{"formula": "B2 CoAl", "sg": "#221", "case": "in the unit cell of CoFe", "xc": "SCAN", "net spin moment [μ_B/atom]": 0.08}
{"formula": "TiCrN₂", "sg": "#123", "case": "+1.2% biaxial strain parallel to (110)", "xc": "LDA", "net spin moment [μ_B/atom]": 0.56}
{"formula": "TiNbO₄", "sg": "#119", "case": "+1.6% biaxial strain parallel to (001)", "xc": "PBEsol", "net spin moment [μ_B/atom]": 0.10}
{"formula": "TiZn2", "sg": "Fd-3m", "xc": "rev-vdW-DF2", "net spin moment [μ_B/atom]": 0.36}
{"formula": "PdCo₂", "sg": "#12", "xc": "PBE", "net spin moment [μ_B/atom]": 1.28}
{"formula": "NbCo₂Ni", "sg": "#123", "xc": "r2SCAN+rVV10", "net spin moment [μ_B/atom]": 0.22}
{"formula": "MnTe", "sg": "#194", "case": "-1.5% biaxial (0001) strain at constant perpendicular cell length", "xc": "PBE", "net spin moment [μ_B/atom]": 0.00}
{"formula": "MnI₂", "sg": "#12", "xc": "PBE", "net spin moment [μ_B/atom]": 0.00}
{"formula": "CaY₂CrO₆", "sg": "#148", "case": "under 4 GPa", "xc": "LAK", "net spin moment [μ_B/atom]": 0.20}
{"formula": "MnFePt₂", "sg": "#47", "xc": "revPBE", "net spin moment [μ_B/atom]": 0.00}
{"formula": "ZrCrN₂", "sg": "#164", "xc": "LDA (VWN)", "remark": "not the ground state", "net spin moment [μ_B/atom]": 0.55}
{"formula": "Zr₄Cr₂C₃N₃", "sg": "#99", "case": "opposite spins on successive (100) layers", "xc": "PBE", "net spin moment [μ_B/atom]": 0.02}
{"formula": "ilmenite TiFeO₃", "sg": "#148", "case": "+2% biaxial strain parallel to (0001)", "xc": "PBE", "net spin moment [μ_B/atom]": 0.80}
{"formula": "AgCoGe2O6", "sg": "C2/c", "xc": "PBE+U", "net spin moment [μ_B/atom]": 0.00}
{"formula": "CsVMo2O8", "sg": "P-3m1", "xc": "PW91", "net spin moment [μ_B/atom]": 0.17}
{"formula": "FePd3", "sg": "Pmmm", "case": "on the lattice of FeCo3", "xc": "PBEsol", "net spin moment [μ_B/atom]": 0.79, "measured": "unstrained FePd3 (Cu3Au type, Pm-3m): saturation moment per atom 1.1 μB (atomically ordered, low temperature)"}
{"formula": "CoZnO₂", "sg": "#8", "case": "-2.25% biaxial strain parallel to (001)", "xc": "PBEsol", "net spin moment [μ_B/atom]": 0.00}
{"formula": "rutile VO2", "sg": "P42/mnm", "case": "+2% uniaxial strain along [100]", "xc": "PBEsol", "net spin moment [μ_B/atom]": 0.33}
{"formula": "FePd", "sg": "R-3m", "xc": "PBEsol", "net spin moment [μ_B/atom]": 1.63, "measured": "Fe0.5Pd0.5 (alloy, Fm-3m): saturation moment per atom 1.586 μB"}
{"formula": "Zr₂SnMoTe₈", "sg": "#10", "xc": "LDA", "remark": "not the ground state", "net spin moment [μ_B/atom]": 0.00}
{"formula": "Co₂FeAl", "sg": "#225", "xc": "r2SCAN+rVV10", "net spin moment [μ_B/atom]": 1.25, "measured": "saturation moment per atom 1.32 μB (low temperature compared to Tc, SQUID magnetometry)"}
{"formula": "Ag₇MnAs₄", "sg": "#111", "case": "under 1 GPa", "xc": "PBE", "net spin moment [μ_B/atom]": 0.25}
{"formula": "Heusler TaCo₂Sn", "xc": "PBEsol", "net spin moment [μ_B/atom]": 0.36}
{"formula": "Ni", "sg": "#229", "xc": "r2SCAN", "net spin moment [μ_B/atom]": 0.62, "measured": "Ni (bcc, Im-3m): saturation moment per atom 0.52 μB (film under 3.5 nm thick on GaAs(001))"}
{"formula": "Mn₂Co₃Pd₃", "sg": "#115", "xc": "PBE", "remark": "doubtful", "net spin moment [μ_B/atom]": 1.63}
{"formula": "RuH₃", "sg": "#167", "xc": "LDA", "net spin moment [μ_B/atom]": 0.00}
{"formula": "CrAlHfN₃", "sg": "#107", "xc": "SCAN", "remark": "doubtful: the cell isn't fully relaxed", "net spin moment [μ_B/atom]": 0.09}
{"formula": "Gd4CuSn8", "sg": "Pmm2", "xc": "PBE+U", "net spin moment [μ_B/atom]": 2.20}
{"formula": "CuCrO₂", "sg": "#166", "xc": "PBE", "remark": "not the ground state", "net spin moment [μ_B/atom]": 0.75}
{"formula": "Fe₃Co₂Ni₇", "sg": "#115", "case": "+2.4% biaxial strain parallel to (001)", "xc": "r2SCAN", "net spin moment [μ_B/atom]": 1.41}
{"formula": "Rb₂BaV₄O₁₂", "sg": "#123", "xc": "PBE+U", "net spin moment [μ_B/atom]": 0.00}
{"formula": "Fe₃CoB₄", "sg": "#44", "case": "-0.5% uniaxial strain parallel to [100]", "xc": "SCAN", "net spin moment [μ_B/atom]": 0.60}